DFT results

Al₄Cu₅ in No. 139, (110) slab, 5.6 Å film / hybrid DFT (HSE06) (remark: doubtful) / D(E) averaged from about 0.2 eV below to about 0.2 eV above E_F 0.282 states/eV per atom
AuAgIn in I4mm / DFT (r2SCAN) / formation energy from the elements -0.13 eV per atom
TiMo3 in Cmmm, (010) surface, 4.5 Å film / DFT (LDA) (remark: doubtful: it includes the strain energy of another functional's geometry) / surface formation energy 2.98 J m-2
SnZr₃ in No. 63, (001) slab, 10.3 Å film / DFT (r2SCAN) / electron work function 4.05 eV
Fe2Pt5Ni3 in P4/mmm, (110) surface, 7.6 Å film / DFT-PBEsol / total magnetic moment per atom 0.95 Bohr magnetons per atom
Ir₂SbAsS₂ in No. 4 / PET-OMat-S (machine-learned potential) / bulk modulus B_0 143 GPa
VNa₂KO₄ in No. 121, (100) slab, 5.7 Å film / hybrid DFT (HSE06) / conduction band minimum below the vacuum level 1.71 eV
Ni₂W₃N in No. 213, P substitutional on N, 1 in 4 / hybrid DFT (HSE06) / D(E) averaged from about 0.4 eV below to about 0.4 eV above E_F 0.420 states/eV per atom
Ag₂Nb₃ in No. 139, (110) slab, 7.1 Å film / DFT-PBEsol / D(E) averaged from about 0.2 eV below to about 0.2 eV above E_F 0.808 states/eV per atom
SnPb4Si in Cm / SevenNet-l3i5 (machine-learned potential) (remark: doubtful: it relaxed to a cell whose proportions differ from the given one's by over 8%) / formation energy from the elements 0.27 eV per atom
WScO₄ in No. 65, (010) slab, 10.4 Å film / hybrid DFT (HSE06) (remark: doubtful) / electron work function 4.19 eV
ordered Sr₀.₅Ca₀.₅Si₂ in No. 119, (100) slab, 6.5 Å film / DFT-PBEsol / surface formation energy 0.92 J m-2
Rb4NiO4 in C2/m / r2SCAN+rVV10 (remark: doubtful: it includes the strain energy of another functional's geometry) / formation energy from the elements -1.25 eV per atom
trigonal Se in P3121, Mg substituting for Se, 3.7% Mg / LC-ωPBE / theoretical largest energy gap near the Fermi level 5.860 eV / theoretical HOMO-LUMO gap 5.860 eV [measured: undoped Se (hexagonal selenium, P3121): band gap = 1.8 eV (quoted experimental value)]
Al₂InIr₃ in No. 123, Ag substitutional on In, 1 in 4 / r2SCAN+SOC / D(E) averaged from about 0.4 eV below to about 0.4 eV above E_F 0.257 states/eV per atom
Ir₂USi₂ in No. 129, (100) slab, 6.1 Å film / PBEsol+SOC (remark: not the ground state) / total magnetic moment per atom 0.33 Bohr magnetons per atom
CuSbF₆ in No. 225, Ge substitutional on Sb, 1 in 4 / DFT (r2SCAN) / substitution energy E_sub -0.82 eV
EuCu3Mn4O12 in Im-3, Cr substituting for Mn, 1 in 8 / DFT-PBEsol (remark: not the ground state) / D(E) averaged from about 0.4 eV below to about 0.4 eV above E_F 0.559 states/eV per atom / spin polarization ratio near the Fermi energy 65.20 % / M_tot per cell 30.46 μ_B / maximum local spin moment 6.248 μ_B
ordered Ge₀.₆₂₅Si₀.₃₇₅ in No. 115, Sb substitutional on Ge (site 3 of 3), 1 in 20 / PET-OMAD-S (machine-learned potential) / substitution energy E_sub 0.75 eV
MgTe in No. 44, neutral Te vacancy, under +0.5% of biaxial strain in the (110) plane, 32-atom cell / PBE0@PBE / theoretical largest energy gap near the Fermi level 3.079 eV / theoretical HOMO-LUMO gap 3.079 eV [measured: undoped MgTe (phase not stated): band gap = 3.49 eV]
Ag14InSn in P4/mmm / DFT (r2SCAN) / cell length a 5.986 Å / c-axis length 8.012 Å
AlPd₇Ge₂ in No. 139, (100) slab, 6.0 Å film / DFT-PBEsol / D(E) averaged from about 0.2 eV below to about 0.2 eV above E_F 0.432 states/eV per atom
Au₆Pd₅Cr in No. 71, (001) slab, 11.9 Å film / DFT-PBEsol (remark: not the ground state) / electron work function 5.29 eV
V₂Nb₂CN₃ in No. 156 / hybrid DFT (HSE06) / D(E) averaged from about 0.2 eV below to about 0.2 eV above E_F 0.258 states/eV per atom